Calculations on MoS2 with 30% WS2, doped with 10^20.7 cm⁻³ Ta, grown at 800 °C with anion share 1 and 10^−4 bar of hydrogen, annealed at 675 °C with our DFT code (r²SCAN) (remark: hydrogen from H2 or its compound with the anion, whichever gives it the lower chemical potential) yield a log10 of the holes per cm³ of 20.70 and a supersaturation of 0.197 eV.
With r²SCAN, we obtain for TlCuF3 [I4/mcm, no. 140] a density of 7.50 g/cm³, an energy above competing phases of -32 meV/atom and a cohesive energy of 3.63 eV/atom.
With r²SCAN+rVV10, we obtain for SrInS2F [Pmmn, no. 59] a net moment of 0.0 μB/atom.
Calculations on the (112) SrPtP surface [I4_1md, no. 109] with r²SCAN yield a surface energy of 0.8 J/m2.
Calculations on the (103) ReIr2B2 surface [I4/mmm, no. 139] with RPBE yield an adsorption energy of N by RPBE of -1.21 eV, an adsorption energy of O by RPBE of -0.88 eV and an adsorption energy of N less that of O by RPBE of -0.33 eV.
Calculations on orthorhombic Ca3AsN (ion: Ca, by: vacancy, directions: 1) with r²SCAN (on a learned potential's structures, which DFT didn't relax again where its forces were small, with any size correction from that potential's own relaxations) yield a migration barrier for Ca by vacancies of 0.52 eV.
In the lab, BiO2 (C2/c) shows an optical gap of 2.0 eV (monoclinic, powder, UV-Vis diffuse reflectance). Calculations on bismuth tetroxide (BiO2) [C2/c, no. 15] with HSE06 yield a calculated least direct gap of 2.40 eV.
With r²SCAN, we obtain for ZrBe4Al8H [I4/mmm, no. 139] (no spin) an energy of formation of 0.1 eV/atom.
With r²SCAN, we obtain for ThRhBC [P4/nmm, no. 129] a density of 10.45 g/cm³, a cohesive energy of 7.04 eV/atom and a states at Fermi level of 0.231 per eV per atom.
With our DFT code (r²SCAN), we obtain for Ga2O3, doped with 10^16 cm⁻³ Mg, grown at 750 °C with anion share 1 and 10^0 bar of hydrogen (remark: hydrogen from H2 or its compound with the anion, whichever gives it the lower chemical potential) an acceptor level of 0.385 eV.
With HSE06, we obtain for La2AsO2 [Cmce, no. 64] a calculated least direct gap of 1.73 eV.
Experimentally, HgGa2Se4 (I-4) has a band gap of 1.95 eV (single crystal, photoelectric measurements). Calculations on defect chalcopyrite mercury gallium selenide with G0W0 from r²SCAN yield a calculated band gap by G0W0 of 1.98 eV.
Calculations on PbV2O7 [R-3, no. 148] with r²SCAN+U yield an energy of formation of -1.9 eV/atom.
Calculations on Na6AuSc5O12 [P-1] with r²SCAN yield an energy of formation of -2.7 eV/atom.
With HSE06+D3, we obtain for magnesium gallium selenide (MgGa2Se4) [P-42m, no. 111] an energy of formation of -0.9 eV/atom.
With HSE06, we obtain for half-Heusler LiAlSi a calculated least direct gap of 2.29 eV.
With VASP (PBE), we obtain for the As center in Al6Ga30N36 a level above the valence edge of 0.1999 eV, a barrier to hole capture of 0.000351 eV, a log10 of the hole capture coefficient of -6.33 cm³/s and a luminescence energy of 3.23 eV.
Calculations on InAlS3 [I41/amd] with r²SCAN yield a density of 3.69 g/cm³, an energy above competing phases of 40 meV/atom and a cohesive energy of 3.95 eV/atom.
In the lab, ZrGa2 (Cmmm) shows a volume of 17.69 Å³/atom (diffraction). With r²SCAN, we obtain for ZrGa2 [I4_1/amd, no. 141] a volume of 18 Å³/atom.
Calculations on SnSe, doped with 10^16.3 cm⁻³ Ag, grown at 300 °C with anion share 1 with VASP (PBEsol with hybrid band edges) yield a log10 of the holes per cm³ of 18.00, an acceptor level of 0.00916 eV, a log10 of the compensating charge per cm³ of 12.02 and a supersaturation of -0.250 eV.
With HSE06, we obtain for HgZnGeS4 [I-4, no. 82] a calculated band gap of 2.5 eV.
With HSE06, we obtain for CsAs4O6F [P6/mmm, no. 191] a calculated least direct gap of 4.90 eV.
As measured, AlAs (zincblende, F-43m) has a smallest direct gap of 3.03 eV (300 K, excitonic gap, photoluminescence) and a density of 3.7 g/cm³ (298 K). Calculations on WZ aluminum arsenide with HSE06+D3 yield a calculated least direct gap of 2.62 eV, a density of 3.82 g/cm³ and an energy above competing phases of 7 meV/atom.
Calculations on BAs doped to 10^19.65 cm⁻³ with beryllium, grown at 900 °C in 10^−1 bar of hydrogen with the anion chemical potential a fraction 0 of the way from the anion-poor to the anion-rich limit, and subsequently annealed at 700 °C with VASP (PBEsol with hybrid band edges) yield a log10 of the holes per cm³ of 19.65, an acceptor level of 0.0474 eV, a log10 of the compensating charge per cm³ of 13.08, a log10 of the solubility per cm³ of 19.22 and a supersaturation of 0.207 eV.
Calculations on BaBe2O3 [Fddd, no. 70] with HSE06 yield a calculated band gap of 5.7 eV.
With r²SCAN, we obtain for the (01-11) surface of Hf2N [P-3m1] a work function of 4.0 eV.
Calculations on Hg4SF6 [P4_2/nmc, no. 137] with r²SCAN yield an energy of formation of -1.4 eV/atom.
Calculations on Y2O2Te [I4/mmm] with r²SCAN+rVV10 yield a density of 5.91 g/cm³ and a cohesive energy of 6.68 eV/atom.
Calculations on KPtBr3 [P2_1/c, no. 14] with r²SCAN+rVV10 yield a net moment of 0.0 μB/atom.
With PBEsol, we obtain for Ba3Mg2 [P4/mbm, no. 127] a density of 3.39 g/cm³ and a states at Fermi level of 1.28 per eV per atom.
Calculations on Ca2AcCu2Si2 [C2/m] with r²SCAN yield a volume of 24 Å³/atom.
Calculations on HgCd2Br4Cl2 [R-3m, no. 166] with r²SCAN+rVV10 yield a net moment of 0.0 μB/atom.